Computed values

Formula & Symmetry & System & Theory & Bulk modulus [GPa] & experiment \\
\hline
SrZn$_{2}$Sb$_{2}$ & P$\bar{3}$m1 & - & PBE & 43 & - \\
half-Heusler LiCdAs & - & - & PBEsol & 53 & - \\
YGaN$_{2}$ & P$\bar{4}$m2 & - & PET-OMAD-S (machine-learned potential) & 136 & - \\
rutile-type iridium oxide & - & P = 6 GPa & PBEsol & 330 & - \\
KSnAs & P63mc & - & PET-OMAD-S (machine-learned potential) & 27 & - \\
zincblende copper(I) bromide & - & - & PBEsol & 54 & bulk modulus = 36.6 GPa (powder, high-pressure neutron diffraction) \\
Al$_{2}$NP & R3m & - & PET-OMAD-S (machine-learned potential) & 115 & - \\
HfWN2 & P-6m2 & - & PET-OMat-S (machine-learned potential) & 307 & - \\
wurtzite cadmium telluride & P6$_{3}$mc & - & LDA & 46 & CdTe (F-43m): bulk modulus = 42.9 GPa \\
ZrHf$_{3}$N$_{4}$ & Pm$\bar{3}$m & - & PW91 & 267 & - \\
TaVN$_{2}$ & Imm2 & - & PBEsol & 355 & - \\
CdZrO3 & R-3 & - & PBEsol & 149 & - \\
CsK$_{2}$La$_{3}$S$_{6}$ & C2/m & - & PET-OMAD-S (machine-learned potential) & 38 & - \\
TaV$_{2}$CN$_{2}$ & P3m1 & - & PET-MAD-S 1.6 (machine-learned potential) & 291 & - \\
NiGa & Pm-3m & on the lattice of RuGa & r²SCAN & 92 & - \\
Al$_{4}$SbAs$_{3}$ & I$\bar{4}$2m & - & GFN1-xTB (tight binding) & 69 & - \\
Li$_{2}$PdGa & F$\bar{4}$3m & - & PBEsol & 77 & - \\
mercury sulfide & P6$_{3}$mc & - & PET-OMAD-S (machine-learned potential) & 59 & HgS (cinnabar, P3121): bulk modulus = 19.4 GPa (diamond-anvil powder XRD) \\
hcp Y & P63/mmc & - & PET-OMat-S (machine-learned potential) & 35 & bulk modulus = 40.7 GPa \\
gallium-I & - & - & PET-OMAD-S (machine-learned potential) & 57 & bulk modulus = 56.9 GPa (α) \\
ZrTi2NbN4 & P4mm & - & r²SCAN & 283 & - \\
alpha-bismuth & - & P = 1 GPa & PET-OMAD-S (machine-learned potential) & 39 & Bi (I, R-3m) at ambient pressure: bulk modulus = 31.5 GPa \\
antifluorite sodium sulfide & Fm$\bar{3}$m & - & PBE & 28 & bulk modulus = 49.4 GPa (antifluorite) \\
PdRh$_{3}$ & Pm$\bar{3}$m & - & PBEsol & 272 & - \\